Calculated properties

Calculations on orthorhombic CrSb2 (No. 43) ((010) biaxial strain, ε = +1.5%) with PBE yield a longest Sb–neighbour distance in the first coordination sphere of 2.918 angstrom and a strain perpendicular to the (010) plane of -0.729 %.
Calculations on orthorhombic BaInO2I (No. 63) with HSE06 yield a calculated VBM–CBM gap of 3.80 eV.
Calculations on monoclinic PtNi3Si4 (No. 6) (+1.5% equibiaxial strain in (001), other strain components zero) with PBEsol yield an avg. NN distance r_NN of 2.320 angstrom, a smallest first-neighbour distance of nickel of 2.261 angstrom and a longest Ni–neighbour distance in the first coordination sphere of 2.778 angstrom.
Calculations on tetragonal WO3 (No. 130) with WC yield an energy per atom referenced to the P4/nmm structure of -4.48 meV per atom.
Calculations on trigonal Sn2PtSe6 (No. 164) (+2.4% uniaxial deformation along [11-20]) with PBE+D3(BJ) yield a unit-cell edge length a of 3.825 angstrom, a unit-cell edge length c of 16.45 angstrom, a density ρ of 7.117 g/cm^3, an avg. NN distance r_NN of 2.656 angstrom, a smallest first-neighbour distance of tin of 2.717 angstrom and a longest Sn–neighbour distance in the first coordination sphere of 2.744 angstrom.
Calculations on orthorhombic BaSi (No. 63) (under an applied pressure of 1.5 GPa) with PBE yield a cell volume per atom of 30.5 A^3/atom. In experiments on BaSi (Cmcm) at ambient pressure, the volume is 30.97 Å³/atom (diffraction).
With r2SCAN, we obtain for Ba2Sr2MoRuO8 (Amm2) (+2% biaxial strain in the (001) plane) a calculated VBM–CBM gap of 0.40 eV.
With HSE06@PBE, we obtain for a two-dimensional (2D) nanosheet of Ga6Se5S (remark: doubtful) an E_vac − E_VBM of 6.33 eV.
With PBEsol, we obtain for CdZnS2 (P3m1) a density ρ of 4.601 g/cm^3, an avg. NN distance r_NN of 2.371 angstrom, a unit-cell edge length a of 3.932 angstrom, a unit-cell edge length c of 6.519 angstrom and a mean S-site bond distance (CN = 4) of 2.423 angstrom.
Calculations on HfNb4C5 (R-3m) (-1.2% biaxial strain in the (0001) plane) with PBE yield a unit-cell edge length a of 3.155 angstrom, a unit-cell edge length c of 39.36 angstrom, a density ρ of 8.959 g/cm^3, an avg. NN distance r_NN of 2.236 angstrom, a smallest first-neighbour distance of niobium of 2.221 angstrom and a longest Nb–neighbour distance in the first coordination sphere of 2.248 angstrom.
Calculations on InAlS3 (R3c) with PBE0@PBE yield a calculated direct band gap of 3.461 eV.
With HSE06, we obtain for orthorhombic NaTiSSe (No. 25) ((001) biaxial strain, ε = +1%) a largest on-site spin moment of 0.965 μB.
With PBEsol, we obtain for NdOCl (P4/nmm) a cell volume per atom of 17.5 A^3/atom. Experiment gives it a volume of 18.25 Å³/atom (diffraction).
With MACE-MPA-0 (machine-learned potential), we obtain for orthorhombic LuTaO4 (No. 65) a cell volume per atom of 13.0 A^3/atom. Experiment gives LuTaO4 (P2/c) a volume of 11.92 Å³/atom (diffraction).
With PBE+D3(BJ), we obtain for monoclinic WMoSe2Te2 (No. 11) (+0.75% uniaxial deformation along [100]) an electronic DOS in a window of about ±0.4 eV centered on the Fermi energy of 0.328 states/eV per atom, an energy relative to the unstrained structure of 0.572 meV per atom and a uniaxial stress (+ tensile, − compressive) of 1.067 GPa.
With PBE0@PBE, we obtain for paraelectric LiNbO3 (No. 167) a calculated VBM–CBM gap of 5.21 eV. Experiment gives LiNbO3 (R3c) an optical gap of 3.78 eV.